Simulation summary

With PET-OMat-S (machine-learned potential), we obtain for Hf2Ni2AlSb (#122) a bulk modulus B0 of 127 GPa.

With PET-MAD-S 1.6 (machine-learned potential), we obtain for Zn3Hg4STe6 (#8) a bulk modulus B0 of 44 GPa.

Calculations on ordered Cs0.25Rb0.75Se3 (#1) with PET-OMat-S (machine-learned potential) yield a bulk modulus B0 of 8 GPa.

Calculations on MnRe5Cd2Ge4 (#65) with MACE-MPA-0 (machine-learned potential) (remark: not the ground state) yield a bulk modulus B0 of 136 GPa.

With PET-OMat-S+D3(BJ) (machine-learned potential), we obtain for VP2S6 (#146) a bulk modulus B0 of 21 GPa.

With DFT-PBEsol, we obtain for LT-TiPtGe a bulk modulus B0 of 167 GPa.

Calculations on MoRuGe2 (#4) with PET-OMAD-S (machine-learned potential) yield a bulk modulus B0 of 190 GPa.

With rVV10, we obtain for Bi2STeI2 (#6) a bulk modulus B0 of 20 GPa.

With MACE-MPA-0 (machine-learned potential), we obtain for Sc2TiB6 (#191) a bulk modulus B0 of 203 GPa.

With DFT (r2SCAN), we obtain for yttrium disulfide (YS2) (#2) a bulk modulus B0 of 76 GPa.

Calculations on FrAgSnF6 (P312) with DFT-PBEsol yield a bulk modulus B0 of 21 GPa.

With PET-OMat-S (machine-learned potential), we obtain for CaCu2Si (#166) a bulk modulus B0 of 71 GPa.

With DFT-PBEsol, we obtain for Mg2HgZnS4 (#121) a bulk modulus B0 of 63 GPa.

Calculations on Hf2Cr3Ir (P63/mmc) with PET-OMat-S (machine-learned potential) yield a bulk modulus B0 of 193 GPa.

With DFT (r2SCAN), we obtain for Sb3AsN4O4 (#1) a bulk modulus B0 of 27 GPa.

With DFT-PBEsol, we obtain for TiAuIn (#63) a bulk modulus B0 of 130 GPa.

With PET-MAD-S 1.6 (machine-learned potential), we obtain for ordered Mg0.5Zn0.5Se (#26) a bulk modulus B0 of 53 GPa.

Calculations on Co2NiAl3 (#156) with EAM (force field) yield a bulk modulus B0 of 164 GPa.

Calculations on BeHgZn2S4 (#160) with MACE-MPA-0 (machine-learned potential) yield a bulk modulus B0 of 65 GPa.

With DFT-PBEsol, we obtain for WRu5Al4 (#123) a bulk modulus B0 of 235 GPa.

Calculations on ScPd14Zn (#123) with hybrid DFT (HSE06) yield a bulk modulus B0 of 164 GPa.

With SevenNet-0 (machine-learned potential), we obtain for Ba2NiO4 (I4/mmm) a bulk modulus B0 of 62 GPa.

With MACE-MPA-0 (machine-learned potential), we obtain for HfRh3In2 (#65) (remark: doubtful: it relaxed to a cell whose proportions differ from the given one's by over 8%) a bulk modulus B0 of 132 GPa.

With PET-OMat-S (machine-learned potential), we obtain for Cs2ZnSnTe4 (#121) a bulk modulus B0 of 14 GPa.

With hybrid DFT (HSE06), we obtain for BaSrPt2Al3 (#8) a bulk modulus B0 of 68 GPa.

Calculations on Zn2GaPN4 (#31) with DFT (r2SCAN) yield a bulk modulus B0 of 198 GPa.

Calculations on Sc4PtAu2Zn (R-3m) with PET-OMat-S (machine-learned potential) yield a bulk modulus B0 of 98 GPa.

With PET-OMAD-S (machine-learned potential), we obtain for In4GaAlN3As3 (#8) a bulk modulus B0 of 82 GPa.

With PET-MAD-S 1.6 (machine-learned potential), we obtain for BeAg2SnTe4 (#121) a bulk modulus B0 of 44 GPa.

With DFT-PBEsol, we obtain for Pd2CuAl3 (#123) a bulk modulus B0 of 156 GPa.

Calculations on Cu2Sn2As3Sb (#5) with PET-OMat-S (machine-learned potential) yield a bulk modulus B0 of 55 GPa.

Calculations on dimagnesium silicide (Mg2Si) (#225) with DFT (r2SCAN) yield a bulk modulus B0 of 59 GPa. In the lab, it shows a bulk modulus of 55 GPa.